Simulation summary

monoclinic SnGe₂SiS₅ in Cm, No. 8
functional: PET-OMat-S (machine-learned potential)
remark: without LO-TO splitting
top optical phonon: 452 cm⁻¹

orthorhombic AlB₃N₃Sb in Pmm2, No. 25
functional: PBE+D3(BJ)
remark: without LO-TO splitting
top optical phonon: 1447 cm⁻¹

rhombohedral ZnSiN₂ in R3m, No. 160, -1.5% uniaxial strain along [11-20]
functional: PET-OMAD-S (machine-learned potential)
remark: without LO-TO splitting
top optical phonon: 1002 cm⁻¹

GaAl2NAs2 in P3m1
functional: PET-OMAD-S (machine-learned potential)
remark: without LO-TO splitting
top optical phonon: 653 cm⁻¹

hexagonal AlCd₂Ca₂As in P6̄, No. 174
functional: PET-OMat-S (machine-learned potential)
remark: without LO-TO splitting
top optical phonon: 261 cm⁻¹

Pb2HfSnO6 in Pmm2
functional: SevenNet-l3i5 (machine-learned potential)
remark: without LO-TO splitting
top optical phonon: 689 cm⁻¹

rhombohedral AlMg in R3̄m, No. 166, -3% uniaxial strain along [1-100]
functional: MEAM (force field)
remark: without LO-TO splitting
top optical phonon: 293 cm⁻¹

rock-salt HfC, -0.8% biaxial strain in the (001) plane
functional: PET-OMat-S (machine-learned potential)
remark: without LO-TO splitting
top optical phonon: 394 cm⁻¹

orthorhombic ordered Hf₀.₂₅Ti₀.₅Zr₀.₂₅O₂ in Pmm2, No. 25
functional: PBEsol
remark: without LO-TO splitting
top optical phonon: 692 cm⁻¹

GaAlN2 in P3m1
functional: PBEsol
remark: without LO-TO splitting
top optical phonon: 813 cm⁻¹

cubic HfCu₃TlSe₄ in P4̄3m, No. 215
functional: PBEsol
remark: without LO-TO splitting
top optical phonon: 282 cm⁻¹

tetragonal ZrCdO₂Se in P4/mmm, No. 123
functional: PET-OMat-S (machine-learned potential)
remark: without LO-TO splitting
top optical phonon: 479 cm⁻¹

gamma-ZrH
functional: PBEsol
remark: without LO-TO splitting
top optical phonon: 1350 cm⁻¹

SrPbO2 in Pma2
functional: MACE-MPA-0 (machine-learned potential)
remark: without LO-TO splitting
top optical phonon: 310 cm⁻¹

tetragonal MoRe₃O₁₂ in P4/mmm, No. 123
functional: PET-MAD-S 1.6 (machine-learned potential)
remark: without LO-TO splitting
top optical phonon: 1049 cm⁻¹

trigonal ordered Cd₀.₅Hg₀.₅S₀.₅Se₀.₅ in P3m1, No. 156
functional: LDA
remark: without LO-TO splitting
top optical phonon: 261 cm⁻¹

Cd3PBi in Pmm2
functional: PET-OMAD-S (machine-learned potential)
remark: without LO-TO splitting
top optical phonon: 227 cm⁻¹

HfZrO4 in Cmmm, +3% uniaxial strain along [100]
functional: PBEsol
remark: without LO-TO splitting
top optical phonon: 761 cm⁻¹

cubic ZrS₂ in Fm3̄m, No. 225
functional: PBE
remark: without LO-TO splitting
top optical phonon: 257 cm⁻¹
experiment: ZrS2 (P-3m1): highest zone-centre phonon 335 cm⁻¹ (Raman at room temperature)

rhombohedral BaTiO3 in R3m
functional: r2SCAN
remark: without LO-TO splitting
top optical phonon: 541 cm⁻¹
experiment: highest zone-centre phonon 522 cm⁻¹ (single crystal, Raman scattering)

hexagonal NbSiC₂ in P6₃mc, No. 186
functional: optB88-vdW
remark: without LO-TO splitting
top optical phonon: 697 cm⁻¹

hexagonal-diamond Ge in P6₃/mmc, No. 194, +3.6% biaxial strain in the (0001) plane
functional: LDA
remark: without LO-TO splitting
top optical phonon: 285 cm⁻¹
experiment: unstrained Ge (4-layer polytype, P63/mmc): highest zone-centre phonon 299 cm⁻¹ (powder, Raman)

rock-salt SnSb in Fm3̄m, No. 225, +2.4% biaxial strain in the (001) plane, other dimensions held
functional: PBEsol
remark: without LO-TO splitting
top optical phonon: 100 cm⁻¹

tetragonal PbSiS₄ in P4̄m2, No. 115
functional: r2SCAN+rVV10
remark: without LO-TO splitting
top optical phonon: 570 cm⁻¹

GeS, ultrathin sheet, +2.4% uniaxial strain in its plane, at right angles to a shortest lattice vector
functional: PBEsol
remark: without LO-TO splitting
top optical phonon: 336 cm⁻¹

anatase TiO₂, +2.4% uniaxial strain along [001]
functional: GFN1-xTB (tight binding)
remark: without LO-TO splitting
top optical phonon: 543 cm⁻¹
experiment: unstrained TiO2 (anatase, I41/amd): highest zone-centre phonon 639 cm⁻¹ (powder, Raman)

CdHgTe2 in P3m1, -3% uniaxial strain along [11-20]
functional: PET-OMAD-S (machine-learned potential)
remark: without LO-TO splitting
top optical phonon: 147 cm⁻¹

TaNbC2 in P4/mmm
functional: PBE
remark: without LO-TO splitting
top optical phonon: 597 cm⁻¹

orthorhombic MoTaV₂Si₄ in Pmm2, No. 25
functional: SevenNet-l3i5 (machine-learned potential)
remark: doubtful: it relaxed to a cell whose proportions differ from the given one's by over 8%; without LO-TO splitting
top optical phonon: 409 cm⁻¹

rhombohedral Sn₂Si₃CGe₄ in R3m, No. 160
functional: PET-OMAD-S (machine-learned potential)
remark: without LO-TO splitting
top optical phonon: 558 cm⁻¹

MoSSe, ultrathin sheet
functional: PBEsol
remark: without LO-TO splitting
top optical phonon: 428 cm⁻¹

Y2SbBi in R-3m
functional: PET-OMat-S (machine-learned potential)
remark: without LO-TO splitting
top optical phonon: 165 cm⁻¹